Simulation summary

Compound & Symmetry & Case & Method & Remark & Result & experiment \\
\hline
monoclinic MgTi2O5 (magnesium dititanate) & #15 & - & r2SCAN, of the electrons alone, at long wavelengths & - & birefringence Δn 0.214; n 2.262 & MgTi2O5 (Cmcm): refractive index = 2.23 (at 589 nm, greatest principal value) \\
tetragonal VO(PO4) (vanadyl phosphate) & #85 & (001) surface plane & r2SCAN+rVV10 & - & valence band maximum below the vacuum level 8.87 eV & - \\
rhombohedral CsRb3Se2H2I2 & #160 & - & HSE06 & - & computed smallest direct gap 4.17 eV; computed electronic band gap E_g with SOC included 4.00 eV & - \\
monoclinic VMg3O4(121) slab & #13 & - & r2SCAN+U & - & valence band maximum below the vacuum level 2.50 eV & - \\
monoclinic AlCs3O3 & #14 & temperature: 300 & Boltzmann equation in PET-MAD, on a structure that the potential relaxed and DFT didn't & - & relative coherence contribution to the lattice thermal conductivity at 300 K (BTE, machine-learned potential) 46.95 %; τ_4ph⁻¹/τ_tot⁻¹ for heat-carrying phonons at T = 300 K (machine-learned potential, Boltzmann equation) 14.5 %; thermal-conductivity-weighted median phonon mean free path at 300 K from the BTE with a machine-learning interatomic potential 2.6 nm; MLIP lattice thermal conductivity in the a direction at 300 K from the phonon BTE 0.52 W/m·K; b-axis lattice thermal conductivity at 300 K (machine-learned interatomic potential, phonon BTE) 0.35 W/m·K; c-axis phonon thermal conductivity κ_ph at T = 300 K (Boltzmann transport equation, MLFF) 0.53 W/m·K & - \\
tetragonal CrFeSr2AsO3 & #129 & - & r2SCAN & - & formation energy -2.16 eV atom⁻¹ & - \\
cubic Ag3Ge5P6 & #217 & - & r2SCAN & - & mean atomic volume 19.9 Å³/atom & volume = 19.64 Å³/atom (diffraction) \\
tetragonal AuCs2 & #139 & - & r2SCAN, for the best-conducting or the mean polarisation & above a zero of ε1 at 0.73 eV that is too damped to count & lowest plasmon excitation energy (polarization-averaged or polarized along the best-conducting direction) 7.60 eV & - \\
InSiAsSe & R3m & - & r2SCAN+rVV10 & - & elastic shear modulus 20 GPa; tensile modulus 50 GPa & - \\
trigonal GaCo(10-10) slab & #162 & - & r2SCAN & - & electron work function 4.57 eV & - \\
rhombohedral Cd4MgCeBa3LiAs7 & #160 & - & r2SCAN & - & mean atomic volume 27.1 Å³/atom & - \\
BaMg2BiSb & P3m1 & temperature: 300, bands: hse06, carriers: electrons, doping: 19 & r2SCAN's bands fitted to HSE06's (with spin-orbit coupling) & - & energy gap E_g of the band structure used, at the HSE06+SOC level 0.75 eV & - \\